{"formula": "Ga2Al2PAs3", "sg": "Pmm2", "xc": "HSE06", "calculated energy gap [eV]": 1.99}
{"formula": "HfS3", "sg": "P21/m", "case": "+1.8% shear strain between [100] and [010]", "xc": "r²SCANh", "calculated energy gap [eV]": 1.94, "experimental value": "unstrained HfS3 (monoclinic P2_1/m, P21/m): band gap = 2.45 eV (single crystal, UV-VIS absorption)"}
{"formula": "ScNi4Sb (scandium nickel antimonide)", "sg": "F-43m", "xc": "r²SCAN+rVV10", "calculated energy gap [eV]": 0.00}
{"formula": "PdNiSi2 (palladium nickel silicide)", "sg": "Pmm2", "xc": "PBEsol", "calculated energy gap [eV]": 0.00}
{"formula": "sodium nitrate", "sg": "R32", "xc": "r2SCAN", "calculated energy gap [eV]": 3.39}
{"formula": "CdZn2HgSTe3", "sg": "Amm2", "xc": "GW (G₀W₀@r²SCAN)", "calculated energy gap [eV]": 0.88}
{"formula": "As5P3", "sg": "P3m1", "case": "+3% uniaxial strain along [11-20]", "xc": "r²SCAN+rVV10", "calculated energy gap [eV]": 0.00}
{"formula": "Ti-Co-Al compound TiCoAl", "sg": "I4mm", "case": "-1.5% uniaxial strain along [001]", "xc": "r²SCAN+rVV10", "calculated energy gap [eV]": 0.00}
{"formula": "Ba2MgCdZn2Se6", "sg": "C2/m", "case": "+1.6% biaxial strain in the (010) plane", "xc": "HSE06", "calculated energy gap [eV]": 2.79}
{"formula": "BeCd3Te3S", "sg": "Cm", "xc": "B1WC", "calculated energy gap [eV]": 1.80}
{"formula": "Ag-Co-Ni compound Ag10CoNi", "sg": "I4/mmm", "xc": "PBEsol", "calculated energy gap [eV]": 0.00}
{"formula": "Sr-Pt-Au compound Sr4PtAu", "sg": "P-1", "xc": "HSE06", "calculated energy gap [eV]": 0.00}
{"formula": "Zr-W-Mo compound ZrW2Mo5", "sg": "I4/mmm", "xc": "optB88-vdW", "calculated energy gap [eV]": 0.00}
{"formula": "InSbGeSe4", "sg": "R3m", "xc": "B3LYP", "calculated energy gap [eV]": 1.37}
{"formula": "Li3VSe2Te2", "sg": "Cmm2", "xc": "HISS", "calculated energy gap [eV]": 2.38}
{"formula": "Mg4GeSe5", "sg": "I4/m", "xc": "PBEsol", "calculated energy gap [eV]": 1.03}